First-principles data

According to rev-vdW-DF2, GeBiSbTe4 [R3m] has a volume of 31.0 Å³/atom.
According to mBJ, monoclinic Zn₂GaAl₃O₈ [Cm, monoclinic] has a mean electron effective mass of 0.39 m_e.
At the PBEsol level, wurtzite aluminium nitride (-2.25% axial strain along [112̄0] at fixed cross-section) shows an energy relative to the unstrained cell of 6.934 meV/atom and a uniaxial stress, positive in tension of -8.904 GPa.
According to PBE, orthorhombic TaWN₂ [Pmm2, orthorhombic] ((010)-plane biaxial strain: +0.5%) has a density of states within about 0.2 eV of the Fermi level of 0.391 states/eV per atom and a mean Fermi velocity of 5.098 10⁵ m/s.
At the r2SCAN level, antifluorite dimagnesium germanide (P = 1.5 GPa) shows a volume of 20.8 Å³/atom.
According to PBE+D3, PbGeC2 [P-4m2] (-1% uniaxial strain along [110]) (remark: without LO-TO splitting) has a highest zone-center phonon frequency of 623 cm-1.
According to SevenNet-l3i5 (machine-learned potential), Hg2Mg2S3Se [P3m1] has a shear modulus (Hill average) of 15.75 GPa, a Young's modulus (Hill average) of 42.62 GPa, an elastic constant C11 of 71.23 GPa, an elastic constant C12 of 40.87 GPa, an elastic constant C13 of 33.17 GPa and an elastic constant C33 of 78.04 GPa.
According to PBEsol, cubic cesium thallium trichloride [Fm3̄m, cubic] has a mean electron effective mass of 0.26 m_e.
According to SCAN, monoclinic Y₆ScGaN₈ [C2/m, monoclinic] (remark: doubtful: it includes the strain energy of another functional's geometry) has a formation energy of -1.75 eV/atom.
According to PET-MAD-S 1.6 (machine-learned potential), hexagonal zirconium(III) nitride [P6₃/mmc, hexagonal] (remark: without LO-TO splitting) has a highest zone-center phonon frequency of 628 cm-1.
According to PBEsol, orthorhombic InGaAlAs₃ [Pmm2, orthorhombic] (+1.5% axial strain along [001] at fixed cross-section) has a hole mass (harmonic mean over directions) of 0.075 m_e.
At the AM05 level, tetragonal YAlN₂ [P4/mmm, tetragonal] shows a calculated band gap of 0.42 eV.
According to LDA, tetragonal Li₃Cr₂Zn₃ [P4mm, tetragonal] ((001) biaxial strain, ε∥ = +1.5%, ε⊥ = 0) has a calculated band gap of 0.00 eV.
According to PBEsol, monoclinic GeSn₂N₄ [P2₁/m, monoclinic] (remark: doubtful) has a hole mass (harmonic mean over directions) of 4.369 m_e.
At the PBE level, orthorhombic CdZn₂O₃ [Cmc2₁, orthorhombic] shows a density of 5.843 g/cm³, a mean distance to the nearest neighbour of 2.034 Å, a lattice constant a of 3.380 Å, a lattice constant b of 17.83 Å, a lattice constant c of 5.493 Å and a mean distance from the Cd site to its 4 nearest neighbours of 2.225 Å.
At the r2SCAN level, cubic sodium tetrathioantimonate [I4̄3m, cubic] shows a volume of 23.0 Å³/atom. Experiment gives Na3SbS4 (P-421c) a volume of 23.39 Å³/atom (diffraction).
According to PET-OMAD-S (machine-learned potential), a 2D slab of zirconium(IV) telluride (in-plane εxx = εyy = +6%) (remark: without LO-TO splitting) has a highest zone-center phonon frequency of 202 cm-1.
At the PBE level, trigonal ordered Mg₀.₅Zn₀.₅O [P3m1, trigonal] ((0001)-plane biaxial strain: +1%) (remark: without LO-TO splitting) shows a highest zone-center phonon frequency of 508 cm-1.
At the LDA level, trigonal ZnCd₂S₂Se [P3m1, trigonal] shows a volume of 23.4 Å³/atom.
At the PBE+U level, monoclinic BaNi₂Ga₂O₇ [C2/c, monoclinic] shows a largest spin moment on one atom of 2.050 μB.
At the PBEsol+D3(BJ) level, a 2D slab of CaSn₃O₄ (remark: doubtful) shows an ionization energy of 4.99 eV.
According to PBE+D3(BJ), rhombohedral Zn₃SiO₅ [R3m, rhombohedral] (remark: doubtful: it includes the strain energy of another functional's geometry) has a formation energy of -1.68 eV/atom.
According to rev-vdW-DF2, rhombohedral Si₂C₃ [R3m, rhombohedral] has a volume of 10.0 Å³/atom.
According to SevenNet-0 (machine-learned potential), hexagonal ordered Sn₀.₅Ge₀.₅ [P6₃mc, hexagonal] has an elastic constant C44 of 11.43 GPa, a Poisson's ratio (Hill average) of 0.367, a Vickers hardness (empirical estimate) of 1.809 GPa, a longitudinal speed of sound in a polycrystal of 3.285 km/s, a transverse speed of sound in a polycrystal of 1.505 km/s and an elastic Debye temperature of 162.4 K.
At the PBEsol level, rhombohedral Mg₅Zn₂O₇ [R3̄m, rhombohedral] shows a lattice constant a of 2.994 Å, a lattice constant c of 51.15 Å, a density of 4.571 g/cm³, a mean distance to the nearest neighbour of 2.107 Å, a shortest distance from Mg to its first shell of neighbours of 2.095 Å and a longest distance from Mg to its first shell of neighbours of 2.112 Å.
According to rev-vdW-DF2, orthorhombic Ga₂B₂N₃As [Pmm2, orthorhombic] (P = 2 GPa) has a lattice constant a of 3.080 Å, a lattice constant b of 6.169 Å, a lattice constant c of 5.449 Å, a density of 4.459 g/cm³, a mean distance to the nearest neighbour of 1.624 Å and a mean distance from the As site to its 2 nearest neighbours of 1.859 Å.
At the r2SCAN+D3(BJ) level, tetragonal indium monoantimonide [I4̄m2, tetragonal] (keeping the GaSb lattice) shows a density of states within about 0.2 eV of the Fermi level of 0.321 states/eV per atom and a mean Fermi velocity of 13.72 10⁵ m/s.
According to PET-OMat-S (machine-learned potential), SiSe2 [P21/c] (remark: doubtful: it includes the strain energy of another functional's geometry) has an energy relative to the Ibam structure of -0.360 meV/atom.
At the PBEsol level, tetragonal CsAu₄Se₃ [P4/mmm, tetragonal] (remark: doubtful: it includes the strain energy of another functional's geometry) shows a formation energy of -0.08 eV/atom.
According to PBE+D3(BJ), TiReS2Se2 [P-6m2] (-2.25% biaxial strain in the (0001) plane) has a density of states within about 0.2 eV of the Fermi level of 0.824 states/eV per atom, a spin polarisation near the Fermi level of 6.67 %, an energy relative to the unstrained cell of 7.904 meV/atom and a mean in-plane stress, positive in tension of -2.558 GPa.
According to PBE, trigonal CoIr [P3̄m1, trigonal] has a net magnetic moment of 0.82 μB/atom.
According to PBEsol, orthorhombic ordered TiSi₀.₅Ge₀.₅ [Pmmm, orthorhombic] ((001)-plane biaxial strain: +1%) has a density of states within about 0.2 eV of the Fermi level of 0.606 states/eV per atom.